Calculated properties

| formula | space group | system | measured | theory | computed band gap [eV] |
|---|---|---|---|---|---|
| CsVCl6 | R-3, no. 148 | - | - | BEEF-vdW | 1.01 |
| Ba4BiAsO8 | Cmmm, no. 65 | - | - | evGW0@PBEsol | 2.90 |
| YInS2 | R3m, no. 160 | - | - | TASK | 1.85 |
| ordered Sc0.25Al0.75N | R3m, no. 160 | - | - | DFT-HSE06 | 4.19 |
| orthorhombic NaBF4 | - | - | - | DFT-PBEsol | 7.93 |
| BiAuOSe | Cmme | - | - | HSE03 | 0.23 |
| ScSbO4 | P21/c, no. 14 | - | - | DFT-r2SCAN | 3.00 |
| InGa3P2Sb2 | Amm2, no. 38 | same cell size and shape as InGa3P2As2 | - | sX-LDA | 0.33 |
| Al2GeTe | I-42d, no. 122 | shear strain of +0.75% between the [100] and [001] directions | - | DFT-HSE06 | 1.63 |
| ordered GaP0.6Sb0.4 | Imm2, no. 44 | same cell size and shape as In5P3Sb2 | - | HISS | 0.00 |
| InTaO4 | Cmmm, no. 65 | - | - | DFT-HSE06 | 4.13 |
| GeSi2 | P-3m1, no. 164 | biaxial ε∥ = +1.5%, (0001) plane | - | evGW0@r2SCAN | 0.97 |
| BaAg2SiS3Se | P1, no. 1 | - | - | optPBE-vdW | 0.76 |
| In4Ga3AlAs8 | P-4m2, no. 115 | same cell size and shape as In4Ga3AlSb8 | - | sX-LDA | 0.00 |
| K2Li2SrP2 | R-3m, no. 166 | - | - | DFT-HSE06 | 0.00 |
| HfNbMo3 | R3m | on the lattice of TaNbMo3 | - | rev-vdW-DF2 | 0.00 |
| YNbO4 | P2/c, no. 13 | under 7.5 GPa | YNbO4 (C2/c) at ambient pressure: band gap = 4.4 eV (transmittance) | TASK | 4.41 |
| CaLaPt2As2 | P-3m1, no. 164 | - | - | DFT-HSE06 | 0.00 |
| CdIn4P4Se | R3m, no. 160 | - | - | DFT-HSE06 | 1.23 |
| ZrN | P-62m | +2.4% biaxial strain in the (0001) plane, other dimensions held | unstrained ZrN (phase not stated): band gap = 0 eV (metallic, no gap) | r2SCAN+rVV10 | 0.00 |
| La3ScO | Pm-3m, no. 221 | - | - | r2SCAN+SOC | 0.00 |
| Mg2PdAg | Fm-3m, no. 225 | - | - | DFT-HSE06 | 0.00 |
| foordite SnNb2O6 | - | ε = -3.6% along [100], all other strain components zero | unstrained SnNb2O6 (C2/c): optical gap = 2.3 eV (powder, diffuse reflectance) | DFT-HSE06 | 2.35 |
| SrCO3 | Imm2, no. 44 | - | - | DSH | 8.81 |
| ScOF | Pnma, no. 62 | - | - | DFT-HSE06 | 6.95 |
| BeS | P-3m1, no. 164 | - | BeS (F-43m): band gap = 5.5 eV | LDA (VWN) | 3.33 |
| Hf2GaAs3 | P-4m2, no. 115 | - | - | N12-SX | 0.00 |
| ordered In0.375Ga0.625P | P3m1, no. 156 | - | - | DFT-HSE06 | 1.50 |
| Ga3P2As | P3m1, no. 156 | biaxial ε∥ = +1.5%, (0001) plane | - | DFT-PBEsol | 0.97 |
| Sn3Ge2C | I-4m2, no. 119 | -2% [001] uniaxial strain | - | HSE12s | 0.00 |
| Sc2SnO5 | Cmc21, no. 36 | - | - | DFT-r2SCAN | 2.54 |
| CsLiGeF6 | P312, no. 149 | - | - | B3LYP+SOC | 8.62 |